DFT results

Q: What does LDA give for trigonal ordered Mg0.125Cd0.875S0.125Se0.875 (P3m1, no. 156) (-1.5% (0001) biaxial strain)?
A: The calculated band gap is 0.6 eV.

Q: What does evGW0@r2SCAN give for tetragonal HgGa2Se4 (P-42m, no. 111)?
A: The calculated band gap is 1.7 eV.
Experiment gives HgGa2Se4 (I-4) a band gap of 1.95 eV.

Task: estimate the DD-r2SCANH result for triclinic HgHBr (P1, no. 1).
Answer: calculated band gap 3.7 eV

Q: What does LDA give for monoclinic RhClBr2 (C2/m, no. 12)?
A: The calculated band gap is 1.2 eV.

Task: estimate the M06-2X result for MgB2GeN4 (I-42m) (at 4 GPa).
Answer: calculated band gap 7.3 eV

Q: What does r²SCAN give for tetragonal SrCa2Zn (P4mm, no. 99)?
A: The calculated band gap is 0.0 eV.

Task: estimate the r²SCAN result for Ba2TiPdO6 (Fm-3m) (on the lattice of Ba2ZrPdO6).
Answer: calculated band gap 0.6 eV

Task: estimate the GW (G₀W₀@HSE06) result for orthorhombic ScNbO4 (Pnc2, no. 30).
Answer: calculated band gap 5.6 eV
In experiments on ScNbO4 (monoclinic wolframite-type, P2/c), the band gap is 4.8 eV (powder, UV-vis diffuse reflectance).

Task: estimate the MGGAC result for trigonal GaAl5N5P (P3m1, no. 156) (+2% (0001) biaxial strain).
Answer: calculated band gap 0.0 eV

Q: What does LDA give for trigonal In2GaN3 (P-3m1, no. 164)?
A: The calculated band gap is 0.3 eV.

Q: What does GGA-PBEsol give for orthorhombic BeZnSeTe (Pmm2, no. 25) (+1.5% uniaxial deformation along [001], cell otherwise fixed)?
A: The calculated band gap is 1.4 eV.

Q: What does HSE give for monoclinic Na2Li2SnO4 (C2/m, no. 12) (uniaxially strained by +1.5% along [100])?
A: The calculated band gap is 3.8 eV.

Task: estimate the M11 result for trigonal GeSi5 (P3m1, no. 156) (at p = 1.5 GPa).
Answer: calculated band gap 5.0 eV

Task: estimate the HSE result for triclinic MgGaAlSeSTe2 (P1, no. 1).
Answer: calculated band gap 2.6 eV

Task: estimate the HSE result for trigonal TiSi4C5 (P3m1, no. 156).
Answer: calculated band gap 1.8 eV

Task: estimate the mBJ result for monoclinic BeHgS2 (Cm, no. 8).
Answer: calculated band gap 2.1 eV

Q: What does PBEsol+SOC give for tetragonal Ta2W2Cu (I4/mmm, no. 139)?
A: The calculated band gap is 0.0 eV.

Q: What does r2SCAN+rVV10 give for monoclinic ZrSn2S5Se (Cm, no. 8)?
A: The calculated band gap is 0.7 eV.

Task: estimate the HSE result for tetragonal AgBiOSe (P4/nmm, no. 129) (-3% (110) biaxial strain).
Answer: calculated band gap 1.0 eV
Experiment gives unstrained AgBiOSe (P4/nmm) a band gap of 0.95 eV (powder, diffuse reflectance).

Task: estimate the PBEsol+SOC result for monoclinic MnFe2Co3Si6 (C2/m, no. 12).
Answer: calculated band gap 0.0 eV

Q: What does HSE give for monoclinic ordered FrLiHgTe1.5Se0.5 (C2, no. 5)?
A: The calculated band gap is 1.4 eV.

Q: What does LDA give for GaAl2NP2 (Imm2) (at 4.5 GPa)?
A: The calculated band gap is 0.5 eV.

Q: What does GGA-PBEsol give for tetragonal ordered Cd0.5Mg0.5Se (P4/mmm, no. 123) (keeping the CdMgS2 lattice)?
A: The calculated band gap is 0.0 eV.

Q: What does r²SCAN give for Mn2As3P5 (P1)?
A: The calculated band gap is 0.3 eV.